PBE run on ordered Mg0.5Cd0.5WO3 (R3) finished: formation enthalpy = -1.72 eV atom⁻¹
SevenNet-0 (machine-learned potential) run on NiCoMn2 (P2/m), -1.2% biaxial strain in the (001) plane finished: cell volume per atom = 10.5 A^3/atom
HSE06 run on 2H-ScCuO2, -3% biaxial strain in the (0001) plane finished: calculated band gap = 3.60 eV [observed: unstrained ScCuO2 (phase not stated): optical gap 3.3 eV]
PBE run on NbTiSi4 (F222), -1.6% uniaxial strain along [100] finished: cell volume per atom = 14.3 A^3/atom
MACE-MPA-0 (machine-learned potential) run on MnCd4Te5 (Imm2) finished: formation enthalpy = -0.43 eV atom⁻¹
PBEsol run on CrSb2 (Fdd2) finished: near-Fermi-level density of states (DOS, window half-width ≈ 0.4 eV) = 0.348 states/eV per atom, largest on-site spin moment = 2.466 μ_B [observed: CrSb2 (orthorhombic marcasite, Pnnm): ordered moment 1.9 μB (for Cr, neutron diffraction)]
PBE run on NbBiPb2O6 (P4/mmm), on the lattice of Ba2BiNbO6 finished: average nearest-neighbour interatomic distance = 2.270 angstrom, average of the 12 shortest interatomic distances from the Pb site = 3.060 angstrom
PBE0@PBE run on ordered In0.5Ga0.5S, nanosheet finished: calculated direct gap Eg,dir = 3.495 eV
GFN1-xTB (tight binding) run on TiSi7C8 (P3m1), -4.5% biaxial strain in the (0001) plane finished: cell volume per atom = 10.5 A^3/atom
PBEsol run on Sn3WO8 (Pmmm) finished: longest W–neighbour distance in the first coordination sphere = 2.061 angstrom
LDA run on quaternary Heusler GaCoFeCr (F-43m) (remark: doubtful: the cells may be in different spin or electronic states, so their differences needn't come from the stated change) finished: net magnetization = 0.44 μB per atom [observed: saturation moment per atom 0.5175 μB (cubic quaternary Heusler, LiMgPdSn type, 8 K, magnetisation isotherm)]
LDA run on Sr2CuO4 (I4/mmm), +1.5% uniaxial strain along [001] (remark: doubtful) finished: near-Fermi-level density of states (DOS, window half-width ≈ 0.2 eV) = 0.443 states/eV per atom
optB88-vdW run on GaSc3O6 (R3), on the lattice of In3GaO6 finished: calculated direct gap Eg,dir = 3.895 eV
HSE06@PBE run on GaAlO3 (Cm), +0.5% biaxial strain in the (001) plane finished: calculated direct gap Eg,dir = 4.789 eV [observed: GaAlO3 (alloy, R-3c): band gap 6.45 eV (film, XPS energy-loss onset)]
r²SCAN run on BiAl10InBa10 (Pmm2), +2.4% biaxial strain in the (001) plane finished: near-Fermi-level density of states (DOS, window half-width ≈ 0.4 eV) = 0.455 states/eV per atom, strain-induced change in total energy = 7.836 meV per atom, mean in-plane stress σ∥ (positive = tensile) = 1.500 GPa
PBEsol run on Al2Cu3Ag3 (R-3m), -2.4% biaxial strain in the (0001) plane (remark: doubtful: the k-mesh, or the interpolation on it, may be too coarse) finished: near-Fermi-level density of states (DOS, window half-width ≈ 0.2 eV) = 0.269 states/eV per atom